Simulation summary

According to HSE06, AgBC4N4 (P-43m) (+0.8% [001] uniaxial strain) has an electron effective mass of 2.37 mₑ.
According to r²SCAN, Li5Ir6Al (Immm) has a density of 13.87 g/cc, a ⟨d_NN⟩ of 2.470 Å, a lattice parameter a of 4.098 Å, a lattice parameter b of 5.787 Å, a c lattice constant of 12.27 Å and an average first-shell bond length around the Li site of 2.624 Å.
According to r2SCAN+rVV10, MgGe2I6 (C2/m) has a lattice parameter a of 18.41 Å, a lattice parameter b of 4.200 Å, a c lattice constant of 8.479 Å, a density of 4.853 g/cc, a ⟨d_NN⟩ of 2.958 Å and an angle between the a and c axes of the conventional cell of 103.7 degrees.
At the RPA@r2SCAN level, Re2GaC (P-6m2) shows an energy difference ΔE with respect to the P63/mmc phase of -143.8 meV atom⁻¹.
According to PET-OMat-S (machine-learned potential), Fe2CoPt3 (P2/m) (remark: without LO-TO splitting) has a maximum zone-center phonon frequency (no LO-TO splitting) of 235 cm^-1.
According to SevenNet-0 (machine-learned potential), ScTiHf2Pd12 (I4/mmm) (-1.5% uniaxial strain along [100], other dimensions held) has a strain energy E_s of 2.594 meV atom⁻¹ and a stress along the uniaxial loading direction (positive for tension) of -3.582 GPa.
According to r²SCAN, ScPt2Ga7 (I4/mmm) (ε_biax = +1.2% in the (110) plane) has a calculated energy gap of 0.0 eV.
According to PBEsol, SbS2H (R3m) has an electronic density of states near the Fermi level (within about 0.2 eV) of 0.660 states/eV per atom and a ⟨v_F⟩ of 4.451 10⁵ m/s.
At the AM05 level, SrPtBr6 (R-3) shows a Debye temperature Θ_D from the average sound velocity of 136.9 K.
According to GFN1-xTB (tight binding), In4NP2As (P3m1) has a lowest q = 0 optical phonon frequency ν_opt (minus sign if imaginary) of 20.26 cm^-1.
According to r2SCAN-L, ordered SnTe0.25S1.75 (P3m1) has an electron effective mass of 0.47 mₑ.
At the r2SCAN+rVV10 level, RhTeBr (P3m1) shows a second-order elastic constant C33 of 27.69 GPa, a second-order elastic constant C44 of 8.65 GPa and a Poisson's ratio (Hill) of 0.289.
According to PBEsol, HgWO4 (Cmcm) has an enthalpy of formation of -1.6 eV per atom. Experimentally, HgWO4 (C2/c) has a formation enthalpy of -937 kJ/mol (298 K).
At the PET-OMat-S (machine-learned potential) level, Pb3In2Zn2P4 (P-3m1) shows a V/N of 24 A^3/atom.
According to r²SCAN, La2Co2Si (R-3m) has an electronic density of states near the Fermi level (within about 0.2 eV) of 1.021 states/eV per atom.
At the HSE06 level, MgCdZn2S4 (I-42m) (+2.25% biaxial strain in the (001) plane) shows a calculated energy gap of 3.1 eV.
According to HSE06, Ga4B3As7 (R3m) has a calculated energy gap of 1.1 eV.
According to MS1, β-Mo2N (+2.4% [110] uniaxial strain) has an electronic density of states near the Fermi level (within about 0.2 eV) of 0.658 states/eV per atom, a strain energy E_s of 8.008 meV atom⁻¹ and a stress along the uniaxial loading direction (positive for tension) of 9.191 GPa.
According to WC, Ba2IrZnO6 (Fm-3m) has an enthalpy of formation of -1.8 eV per atom.
At the MGGAC level, ordered Cd2Ge0.5Si0.5O4 (P2/m) (ε_biax = +0.8% in the (010) plane) shows a directional harmonic mean hole mass ⟨1/m_h*⟩⁻¹ of 2.039 mₑ.
According to mBEEF, Cu5Al4 (I4/mmm) (remark: doubtful: it includes the strain energy of another functional's geometry) has an enthalpy of formation of -0.2 eV per atom.
According to r²SCAN, Y2TiIrSi2 (P-4m2) has an enthalpy of formation of -1.0 eV per atom.
At the LDA level, C22H14N2 (P21/c) (at 3 GPa) shows a V/N of 8 A^3/atom. In the lab, C22H14N2 (P21/c) at ambient pressure shows a volume of 9.59 Å³/atom (293 K, diffraction).
According to SevenNet-l3i5 (machine-learned potential), Pt3O4 (Pm-3n) (-0.5% [001] uniaxial strain) has a V/N of 13 A^3/atom.